Computed values

With HSE06, we obtain for rhombohedral zinc iron indium oxide (Zn<sub>3</sub>FeInO<sub>6</sub>) (space group #160) a computed least direct gap of 3.06 eV.
With HSE06, we obtain for monoclinic thallium titanium chloride (Tl<sub>3</sub>TiCl<sub>7</sub>) (space group #8) a computed least direct gap of 2.53 eV, a computed band gap with spin-orbit coupling of 2.46 eV and a computed least direct gap with spin-orbit coupling of 2.53 eV.
With r2SCAN, we obtain for Na5GaSn2 (space group P21/m) a computed least direct gap of 0.77 eV and a computed band gap with spin-orbit coupling of 0.44 eV.
Calculations on monoclinic strontium yttrium platinum oxide (SrY<sub>2</sub>PtO<sub>6</sub>) (space group #14) with HSE06 yield a computed least direct gap of 4.02 eV, a computed band gap with spin-orbit coupling of 3.72 eV and a computed least direct gap with spin-orbit coupling of 3.92 eV.
Calculations on Na2Cr2TiTe6 (space group C2/m) with HSE06 yield a computed least direct gap of 0.47 eV.
Calculations on Tl2CrPu3O12 (space group C2/m) with HSE06 yield a computed least direct gap of 1.90 eV.
Calculations on C11H11N3O (space group P-1) with HSE06 yield a computed least direct gap of 4.64 eV and a computed band gap with spin-orbit coupling of 4.56 eV.
With HSE06, we obtain for rhombohedral potassium thallium chromium iodide (K<sub>2</sub>TlCrI<sub>6</sub>) (space group #148) a computed least direct gap of 1.81 eV and a computed band gap with spin-orbit coupling of 1.68 eV.
Calculations on Sr4V4O11 (space group Pm) with HSE06 yield a computed least direct gap of 1.60 eV.
Calculations on orthorhombic lithium gallium oxide (Li<sub>5</sub>GaO<sub>4</sub>) (space group #59) with HSE06 yield a computed least direct gap of 5.77 eV and a computed band gap with spin-orbit coupling of 5.77 eV.
Calculations on Ag2Cu2Cl5 (space group P21/m) with r2SCAN+rVV10 yield a computed least direct gap of 0.38 eV.
Calculations on Sr2Nb2O7 (space group Cmc21) with HSE06 yield a computed least direct gap of 4.40 eV and a computed band gap with spin-orbit coupling of 4.20 eV. When it is measured, the band gap is 4.0 eV (layered perovskite).
With r2SCAN, we obtain for triclinic Cs<sub>3</sub>Pb<sub>2</sub>P<sub>7</sub>O<sub>21</sub> (space group #2) a computed least direct gap of 5.55 eV and a computed band gap with spin-orbit coupling of 4.79 eV.
With HSE06, we obtain for monoclinic sodium scandium chloride (NaScCl<sub>4</sub>) (space group #15) a computed least direct gap of 5.12 eV and a computed band gap with spin-orbit coupling of 5.04 eV.
With HSE06, we obtain for hexagonal YCo(CN)<sub>6</sub> (space group #194) a computed least direct gap of 6.25 eV and a computed band gap with spin-orbit coupling of 6.08 eV.
With HSE06, we obtain for rhombohedral K<sub>3</sub>Au<sub>3</sub>Bi<sub>2</sub> intermetallic (space group #166) a computed least direct gap of 1.21 eV, a computed band gap with spin-orbit coupling of 0.74 eV and a computed least direct gap with spin-orbit coupling of 0.74 eV.
Calculations on hexagonal barium manganese oxide (BaMnO<sub>3</sub>) (space group #187) with HSE06 yield a computed least direct gap of 3.50 eV.
Calculations on orthorhombic cesium copper niobium selenide (Cs<sub>2</sub>CuNbSe<sub>4</sub>) (space group #70) with HSE06 yield a computed least direct gap of 2.91 eV and a computed band gap with spin-orbit coupling of 2.51 eV.
Calculations on monoclinic strontium nickel indium oxide (Sr<sub>3</sub>NiInO<sub>6</sub>) (space group #14) with HSE06 yield a computed least direct gap of 2.40 eV.
With HSE06, we obtain for KNaSnF6 (space group Pna21) a computed least direct gap of 7.92 eV, a computed band gap with spin-orbit coupling of 7.88 eV and a computed least direct gap with spin-orbit coupling of 7.92 eV.
Calculations on KPdAsS4 (space group I4/mcm) with r2SCAN+rVV10 yield a computed least direct gap of 1.73 eV.
With r2SCAN+rVV10, we obtain for NaLiIn2Cl4 (space group P1) a computed least direct gap of 1.55 eV.
With HSE06, we obtain for monoclinic KAl(SO<sub>4</sub>)<sub>2</sub> (space group #12) a computed least direct gap of 7.93 eV and a computed band gap with spin-orbit coupling of 7.85 eV.
With HSE06, we obtain for orthorhombic FeGeOSe (space group #29) a computed least direct gap of 1.92 eV.
With GW (G₀W₀@r2SCAN), we obtain for SrMg2BiSb (space group P3m1) a computed least direct gap of 1.99 eV, a quasiparticle weight at valence top of 0.78, a quasiparticle weight at conduction bottom of 0.78, a computed band gap with spin-orbit coupling of 1.29 eV and a computed least direct gap with spin-orbit coupling of 1.53 eV.
With HSE06, we obtain for monoclinic Rb<sub>3</sub>CeP<sub>2</sub>Se<sub>8</sub> (space group #14) a computed least direct gap of 2.37 eV.
Calculations on orthorhombic potassium copper thorium sulfide (K<sub>3</sub>Cu<sub>3</sub>Th<sub>2</sub>S<sub>7</sub>) (space group #63) with HSE06 yield a computed least direct gap of 2.32 eV, a computed band gap with spin-orbit coupling of 2.32 eV and a computed least direct gap with spin-orbit coupling of 2.32 eV. In the lab, it shows an optical gap of 2.49 eV (at an unstated temperature, by optical spectroscopy).
Calculations on monoclinic K<sub>2</sub>NpO<sub>2</sub>Cl<sub>4</sub> (space group #12) with HSE06 yield a computed least direct gap of 3.29 eV.
With HSE06, we obtain for SiH2ClF (space group Cmc21) a computed least direct gap of 7.06 eV and a computed band gap with spin-orbit coupling of 6.71 eV.
With HSE06, we obtain for AcCoH6 (space group R-3m) a computed least direct gap of 3.59 eV, a computed band gap with spin-orbit coupling of 3.53 eV and a computed least direct gap with spin-orbit coupling of 3.53 eV.
Calculations on monoclinic sodium uranium oxide (Na<sub>2</sub>UO<sub>3</sub>) (space group #12) with HSE06 yield a computed least direct gap of 2.64 eV.
Calculations on monoclinic Na<sub>4</sub>MgGe<sub>2</sub>Se<sub>6</sub> (space group #5) with HSE06 yield a computed least direct gap of 2.87 eV and a computed band gap with spin-orbit coupling of 2.80 eV. Experiment gives it a band gap of 2.53 eV (UV-vis-NIR diffuse reflectance).